compound & space group & case & experiment & theory & remark & result \\
\hline
stage-1 LiC6 & - & neutral vacancy on the carbon sublattice (V_C), -3% biaxial strain in the (0001) plane, 42-atom supercell & - & PBEsol & - & mean outward shift of the defect site's first shell of neighbours 0.021 Å; largest shift of a host atom 1.274 Å \\
trigonal Al1 Ga1 In1 Sb3 & P3m1 & - & - & PET-OMat-S (machine-learned potential) & - & bulk modulus 42 GPa \\
monoclinic N3 Ti2 Zr1 & C2/m & (100) slab, 19.6 Å thick & - & LDA & - & work function 2.97 eV \\
zincblende SnGe & - & (110) slab, H-terminated 6.5 Å slab & - & PBEsol & - & ionization energy 4.59 eV \\
antifluorite sodium oxide & - & (111) slab, 12.8 Å thick & - & HSE06@PBE & - & calculated smallest direct gap 3.029 eV \\
trigonal vanadium diselenide (VSe2) & P-3m1 & 2D form, layer count 2 & - & PBE+D3(BJ) & not the ground state & net moment 0.15 μB/atom \\
HfSnS2Se2 & Pm & - & - & optB86b-vdW & - & calculated band gap 0.00 eV \\
orthorhombic Au1 Cu1 Pt1 Ru1 & Pmm2 & (110) slab, 6.7 Å thick & - & PBE & doubtful & net moment 0.18 μB/atom \\
monoclinic Mo2 S1 Se7 W2 & Cm & neutral vacancy on the molybdenum sublattice (V_Mo) (site 1 of 2), 24 atoms per supercell & - & rev-vdW-DF2 & - & calculated gap between filled and empty levels 0.000 eV \\
As1 Bi1 In2 & - & 2D form & - & PBEsol & - & density of states within about 0.4 eV of the Fermi level 0.263 states/eV per atom \\
monoclinic Ga2 In1 N6 Sc3 & Cm & - & - & r2SCAN & - & energy of formation -1.09 eV/atom \\
trigonal Mo1 Se1 Te1 & P-3m1 & 2D form, layer count 3 & - & RPBE & - & hole mass (harmonic mean over directions) 0.709 m_e \\
orthorhombic Ni1 Pt1 Si2 & Pmc2_1 & (010) slab, 11.7 Å thick & - & PBE & - & density of states at the Fermi level 0.582 states/eV per atom \\
orthorhombic B6 Ga1 In1 Sb8 & Amm2 & - & - & r2SCAN & - & density of states within about 0.4 eV of the Fermi level 0.061 states/eV per atom \\
orthorhombic potassium thioantimonate (K3SbS4) & Cmc2_1 & - & volume = 29.12 Å³/atom (diffraction) & PET-OMat-S+D3(BJ) (machine-learned potential) & - & volume 28.2 Å³/atom \\
trigonal H1 Si3 & P-3m1 & 2D form, 1-layer-thick film & - & rev-vdW-DF2 & - & cleavage energy 0.21 J/m2 \\
β-tin nitride & - & (0001) slab, 3.4 Å thick & Sn3N4 (Fd-3m): ionisation energy = 5.9 eV (film) & HSE06 & - & ionization energy 6.82 eV \\
tetragonal Hf1 O8 Si2 Th1 & I-4m2 & (100) slab, 10.3 Å thick & - & r2SCAN & - & electron affinity 2.55 eV \\
tetragonal Cu2 Hf1 Se4 Zn1 & I-4 & gallium on the zinc site (Ga_Zn), on 1 of 4 sublattice sites & - & PBEsol & - & lattice constant a 5.615 Å; lattice constant c 11.45 Å; mean distance from the doped site to its 4 nearest neighbours 2.521 Å; change in volume per atom 0.612 % \\
Pd12ZrGe2Si3 & P-6 & - & - & PBE & - & volume 15.3 Å³/atom \\
monoclinic C6 Hf5 Ti1 & C2/m & (100) slab, 4.8 Å thick & - & PBE & - & density of states within about 0.2 eV of the Fermi level 0.448 states/eV per atom \\
rhombohedral B2 N1 P1 & R3m & (11-20) slab, 8.7 Å thick & - & HSE06@PBE & - & ionization energy 5.28 eV \\
trigonal Ga1 N2 Sc1 & P3m1 & (11-20) slab, 6.8 Å thick & - & PET-OMat-S (machine-learned potential) & - & surface energy 1.31 J/m2 \\
rhombohedral Ag1 Cu3 O2 & R-3m & - & - & MACE-MPA-0 (machine-learned potential) & - & shear modulus (Hill average) 5.12 GPa; Young's modulus (Hill average) 15.00 GPa; highest zone-centre vibration of the computed cell 586.9 cm⁻¹; Poisson's ratio (Hill average) 0.465; longitudinal speed of sound in a polycrystal 3.533 km/s; transverse speed of sound in a polycrystal 0.902 km/s \\
orthorhombic Co1 Ni1 Pt1 & Imm2 & - & - & PBEsol & - & volume 12.1 Å³/atom \\
trigonal Al1 Ga1 In2 S1 Se3 & P3m1 & iron on the aluminum site (Fe_Al), on 1 of 4 sublattice sites & - & HSE06 & doubtful: the moment doesn't fit the electron count, so bands are partly filled on this k-mesh & net spin moment of the cell 3.5 μB; largest spin moment on one atom 3.339 μB \\
β-Si3N4 & P63/m & - & volume = 10.39 Å³/atom (150 K, diffraction) & PBE & - & volume 10.6 Å³/atom \\
rhombohedral Cu3 In1 O2 & R-3m & (0001) slab, 9.8 Å thick & - & PBE+U+D3(BJ) & doubtful: it includes the strain energy of another functional's geometry & surface energy 0.48 J/m2 \\
rhombohedral As1 Hg2 I1 & R3m & (11-20) slab, 9.0 Å thick & - & PBEsol & - & mean distance to the nearest neighbour 2.593 Å; distance between the film's outermost nuclei 7.329 Å; shortest distance between two atoms 2.487 Å \\
tetragonal Ge2 La1 Ni2 & I4/mmm & (100) slab, 8.3 Å thick & - & PW91 & doubtful: it includes the strain energy of another functional's geometry & surface energy 1.31 J/m2 \\
Na2ClBr & R-3m & neutral Na interstitial, 28-atom cell, from the pure elements & - & TPSS & doubtful: it includes the strain energy of another functional's geometry & defect formation energy 2.46 eV \\
monoclinic Co1 Li1 Na1 O4 Ti1 & Cm & - & - & PBE & doubtful: the gap is so narrow that the bands may be inverted & hole mass (harmonic mean over directions) 2.569 m_e \\